PBE+D3(BJ) run on SnSSe (space group P2_1/m, monoclinic) finished: average volume per atom = 24.0 Å3/atom
DFT (PBE) run on cobalt nickel silicide CoNi2Si6 (space group Immm, orthorhombic) finished: average volume per atom = 13.1 Å3/atom
DFT-LDA run on cobalt iodide CoI2 (space group P-3m1, trigonal), 2D form, 2 ML finished: density of states N(E) averaged over approximately E_F ± 0.2 eV = 1.494 states/eV per atom, degree of spin polarisation around E_F = 32.56 %, largest single-site spin moment (m_max) = 1.110 μ_B
DFT (PBEsol) run on MoW3P4Br4, sheet (remark: doubtful: it includes the strain energy of another functional's geometry) finished: mixing energy relative to isostructural MoPBr and WPBr sheets = -2.555 meV per atom
DFT (PBEsol) run on CdZn3Se2Te2 (space group Pm, monoclinic), In_{Zn} defect (site 3 of 3), 1/12 substitution finished: unit-cell parameter a = 7.378 Å, b lattice parameter = 4.264 Å, c lattice constant = 7.354 Å, ⟨d_NN⟩ (dopant site, 4-fold coordination) = 2.810 Å, ΔV_atom/V_atom = 2.343 %
DFT (PBE) run on ordered Ta0.5Nb0.5C (space group C2/m, monoclinic), (100) surface plane, 6.3 Å thick layer finished: surface energy per unit area = 3.17 J/m^2
DFT (PBEsol) run on Mg2C2O3S3 (space group C2, monoclinic), N_{O} defect (3-fold site), 1/9 substitution finished: total spin magnetic moment of the cell = 0.999 μ_B, largest single-site spin moment (m_max) = 0.351 μ_B
PBE+D3(BJ) run on tin molybdenum sulfide SnMoS4 (space group Cm, monoclinic) finished: average interlayer distance d = 5.605 Å
HSE06@PBE run on cadmium sulfide CdS, film with its surfaces parallel to the (110) planes, ~10 Å thick, outermost S replaced by O finished: ionization potential = 6.11 eV
HSE03 run on Al8As3PSb4 (space group R3m, rhombohedral) (remark: doubtful: it includes the strain energy of another functional's geometry) finished: alloy formation enthalpy from the R3m parent compounds Al2AsSb and Al2PSb = 1.065 meV per atom
DFT (PBEsol) run on Ca6SnGeO2 (space group Fm-3m, cubic) finished: unit-cell parameter a = 9.460 Å
DFT-LDA run on tantalum oxide Ta2O5 (space group Pmmn, orthorhombic) finished: calculated minimum direct band gap = 2.779 eV [observed: Ta2O5 (Amm2): band gap = 4.0 eV (powder, diffuse reflectance)]
DFT (PBE) run on alpha-TeO2 (space group P4_12_12, tetragonal) finished: calculated largest E_g near the Fermi energy = 3.026 eV, calculated E_gap (HOMO-LUMO) = 3.026 eV [observed: optical gap = 3.75 eV (α)]
HSE06@PBE run on ordered Ge0.5Si0.5O2 (space group C222_1, orthorhombic), (110) surface plane, 15.2 Å thick layer finished: calculated minimum direct band gap = 6.032 eV
HSE06 hybrid DFT run on chalcopyrite AgAlS2, (110) surface plane, 8.0 Å thick layer finished: calculated bandgap energy = 3.21 eV [observed: bulk AgAlS2 (I-42d): band gap = 3.13 eV (single crystal, room-temperature gap)]
DFT (PBEsol) run on GaB3P4 (space group P-43m) finished: bulk modulus K = 139 GPa
PBE+D3(BJ) run on Hf3Se5Te (space group Cm, monoclinic) finished: average interlayer distance d = 6.206 Å
DFT-LDA run on ordered Ge0.8Si0.2 (space group C2/m, monoclinic), (001) surface plane, 5.5 Å slab, dangling bonds saturated with H finished: calculated minimum direct band gap = 2.079 eV [observed: Ge0.8Si0.2 (hexagonal (lonsdaleite, 2H) random alloy, P63/mmc): band gap = 0.57 eV (nanostructure, 4 K, photoluminescence)]
MACE-MPA-0 (machine-learned potential) run on calcium beryllium germanide CaBe2Ge2 (space group P4/nmm, tetragonal) finished: average volume per atom = 16.1 Å3/atom [observed: volume = 16.03 Å³/atom (diffraction)]
r2SCAN meta-GGA run on BiSbSeTe2, sheet finished: unit-cell parameter a = 4.266 Å, b lattice parameter = 7.395 Å, vertical distance between the top and bottom atoms = 7.564 Å
DFT-LDA run on ordered Sn0.5Si0.5O2 (space group Pmn2_1, orthorhombic), (100) surface plane, 7.4 Å thick layer finished: electron affinity χ = 6.20 eV
PBEsol+D3(BJ) run on ordered Cd0.5Zn0.5Cl2 (space group C2/m, monoclinic), 2D form, 2 ML finished: cleaving energy = 0.34 J/m^2
DFT-LDA run on ordered Al0.25Ga0.75Te, 2D form finished: electron affinity χ = 4.09 eV
DFT (PBEsol) run on TiSiO4 (space group P2), Sb substituting for Si (site 2 of 2), 1 in 6 finished: ⟨d_NN⟩ (dopant site, 4-fold coordination) = 1.985 Å, ΔV_atom/V_atom = -7.825 %